- Nb₂Cu₂Be₁₅ (space group R-3m): r2SCAN volume 9.2 Å3/atom
- YZrAsS₅ (space group P2₁): r2SCAN+rVV10 volume 20.3 Å3/atom
- CoPtGa₂O₆ (space group Ibca): HSE06 volume 10.4 Å3/atom
- LiNbO3-type MgTiO₃: r2SCAN volume 10.2 Å3/atom [experimental value: MgTiO3 (R-3): volume 10.25 Å³/atom (diffraction)]
- CaSnGe₂Se₄ (space group P4/mmm): r2SCAN+rVV10 volume 24.3 Å3/atom
- MnCo₂AlGe₂ (space group P-3m1): r2SCAN volume 13.1 Å3/atom
- ReTeS (space group F-43m): r2SCAN+rVV10 volume 21.4 Å3/atom [experimental value: volume 21.19 Å³/atom (diffraction)]
- Ti₇Ge (space group P-6m2): r2SCAN volume 16.6 Å3/atom
- CoGa₂VTe₆ (space group Pc): r2SCAN+rVV10 volume 26.8 Å3/atom
- BBi (space group P2₁/m): r2SCAN+rVV10 volume 20.6 Å3/atom
- Mn3Zn2Ge5 (space group Aem2): r2SCAN volume 16.0 Å3/atom
- Ca₃Co₂O₅ (space group Pmn2₁): r2SCAN+U volume 13.1 Å3/atom
- BiAlO₃ (space group P2₁2₁2₁): r2SCAN volume 14.8 Å3/atom
- Sc₂Sn₃N₄ (space group P-3m1): r2SCAN+rVV10 volume 17.5 Å3/atom
- SrNbWO₆ (space group P4mm): r2SCAN volume 13.4 Å3/atom
- La2MoO6 (space group P-3m1): r2SCAN volume 12.3 Å3/atom [experimental value: La2MoO6 (I-42m): volume 14.85 Å³/atom (diffraction)]
- Ir₄B (space group P2₁/m): r2SCAN volume 12.8 Å3/atom
- VGaSi₂ (space group C2): r2SCAN volume 14.4 Å3/atom
- CoPd₅Pb₃BiSe₄ (space group P1): r2SCAN volume 22.0 Å3/atom
- Sc₃MgPtP₅ (space group P3m1): r2SCAN+rVV10 volume 18.0 Å3/atom
- Sc₂Se₃ (space group Fddd): r2SCAN volume 24.2 Å3/atom
- BaLa2Ge5 (space group Fdd2): HSE06 volume 26.6 Å3/atom
- Bi₂FeO₅ (space group P1): r2SCAN+U+rVV10 volume 13.3 Å3/atom
- Sc₆Mn₃Ni₆Ir₂Ga (space group P-3m1): r2SCAN volume 14.8 Å3/atom
- Hf2GeO6 (space group P21/c): r2SCAN volume 10.6 Å3/atom
- CuMg₃SbF₅ (space group P2₁): r2SCAN+rVV10 volume 13.8 Å3/atom
- Li₈Mn₃Si₄O₁₅ (space group Cm): r2SCAN+U volume 10.6 Å3/atom
- Zn2B6Sb5 (space group C2/m), no spin: r2SCAN+rVV10 volume 18.2 Å3/atom
- Ba₃FeTiN₄ (space group P2/c): r2SCAN volume 19.0 Å3/atom
- Sb₂Se₃ (space group P-1), no spin: r2SCAN+rVV10 volume 31.4 Å3/atom [experimental value: Sb2Se3 (Pnma): volume 27.09 Å³/atom (diffraction)]
- Sr₂Fe₃RuSi₄ (space group P1): r2SCAN volume 17.5 Å3/atom
- Ca₃Mg₂As₂S₂ (space group P-3m1): r2SCAN volume 23.3 Å3/atom